compound & space group & theory & remark & result & expt. \\
\hline
TaV2O6 & Pc & r²SCAN+U & - & maximum magnetic moment on an individual atom 1.43 μB; saturation magnetic polarisation Js 0.36 T; energy of the lowest non-ferromagnetic order relative to the ferromagnetic state 6 meV per magnetic atom & - \\
MnSc2Se4 & #227 & r²SCAN+rVV10 & - & maximum magnetic moment on an individual atom 4.28 μB; saturation magnetic polarisation Js 0.00 T; energy of the lowest non-ferromagnetic order relative to the ferromagnetic state -5.7 meV per magnetic atom & ordered moment = 3.57 μB (for Mn, 1.25 K, neutron powder diffraction), saturation moment per atom = 0.6786 μB (single crystal, in a saturating field, 0.5 K, pulsed-field magnetization to 23 T) \\
V3Se5 & #2 & r²SCAN+rVV10 & - & maximum magnetic moment on an individual atom 1.93 μB; saturation magnetic polarisation Js 0.36 T; spin polarization ratio at the Fermi energy (absolute value) 97 %; energy of the lowest non-ferromagnetic order relative to the ferromagnetic state 16 meV per magnetic atom & - \\
CuFeO(OH)2F & P21/m & r²SCAN+U+rVV10 & - & maximum magnetic moment on an individual atom 3.75 μB; saturation magnetic polarisation Js 0.00 T; energy of the lowest non-ferromagnetic order relative to the ferromagnetic state -74 meV per magnetic atom & - \\
Cu2ZnMn(AsO4)2 & #11 & r²SCAN+U & - & maximum magnetic moment on an individual atom 4.22 μB; saturation magnetic polarisation Js 0.00 T; energy of the lowest non-ferromagnetic order relative to the ferromagnetic state -3 meV per magnetic atom & - \\
Co3Ni2Cu8 & #166 & r²SCAN & the magnetic order is undecided & maximum magnetic moment on an individual atom 1.99 μB; saturation magnetic polarisation Js 0.56 T; spin polarization ratio at the Fermi energy (absolute value) 57 %; energy of the lowest non-ferromagnetic order relative to the ferromagnetic state 1 meV per magnetic atom & - \\
Cs2BiCu3F11 & #8 & r²SCAN+U & - & maximum magnetic moment on an individual atom 0.81 μB; saturation magnetic polarisation Js 0.00 T; energy of the lowest non-ferromagnetic order relative to the ferromagnetic state -24 meV per magnetic atom & - \\
Eu2Y2Se5 & #12 & r²SCAN & the magnetic order is undecided & maximum magnetic moment on an individual atom 6.84 μB; saturation magnetic polarisation Js 0.61 T; spin polarization ratio at the Fermi energy (absolute value) 98 %; energy of the lowest non-ferromagnetic order relative to the ferromagnetic state 0.0 meV per magnetic atom & - \\
TiTa7Fe4Ir6Sn8 & #115 & r²SCAN & - & maximum magnetic moment on an individual atom 2.00 μB; saturation magnetic polarisation Js 0.00 T; spin polarization ratio at the Fermi energy (absolute value) 0.00 % & - \\
NbFeSn & #216 & r²SCAN & - & maximum magnetic moment on an individual atom 1.79 μB; saturation magnetic polarisation Js 0.21 T; spin polarization ratio at the Fermi energy (absolute value) 100 %; energy of the lowest non-ferromagnetic order relative to the ferromagnetic state 13 meV per magnetic atom & - \\
HoTi3Sn & #51 & r²SCAN & 4f moments left out & maximum magnetic moment on an individual atom 0.42 μB; saturation magnetic polarisation Js 0.07 T; spin polarization ratio at the Fermi energy (absolute value) 35 %; energy of the lowest non-ferromagnetic order relative to the ferromagnetic state 10 meV per magnetic atom & - \\
La7Zr5Os3O28 & #166 & r²SCAN & - & maximum magnetic moment on an individual atom 1.24 μB; saturation magnetic polarisation Js 0.00 T; energy of the lowest non-ferromagnetic order relative to the ferromagnetic state -140 meV per magnetic atom & - \\
LiY & #147 & r²SCAN & the magnetic order is undecided & maximum magnetic moment on an individual atom 0.42 μB; saturation magnetic polarisation Js 0.13 T; spin polarization ratio at the Fermi energy (absolute value) 0.00 %; energy of the lowest non-ferromagnetic order relative to the ferromagnetic state 0.0 meV per magnetic atom & - \\
Zr3Co3GeSi2 & #189 & r²SCAN & - & maximum magnetic moment on an individual atom 1.31 μB; saturation magnetic polarisation Js 0.00 T; spin polarization ratio at the Fermi energy (absolute value) 0.00 %; energy of the lowest non-ferromagnetic order relative to the ferromagnetic state -52 meV per magnetic atom & - \\
Ti2CrSn4 & #64 & r²SCAN & - & maximum magnetic moment on an individual atom 3.65 μB; saturation magnetic polarisation Js 0.00 T; spin polarization ratio at the Fermi energy (absolute value) 0.00 %; energy of the lowest non-ferromagnetic order relative to the ferromagnetic state -191 meV per magnetic atom & - \\
Y6Fe3Ni & #187 & r²SCAN & the magnetic order is undecided & maximum magnetic moment on an individual atom 2.46 μB; saturation magnetic polarisation Js 0.07 T; spin polarization ratio at the Fermi energy (absolute value) 45 %; energy of the lowest non-ferromagnetic order relative to the ferromagnetic state -4 meV per magnetic atom & - \\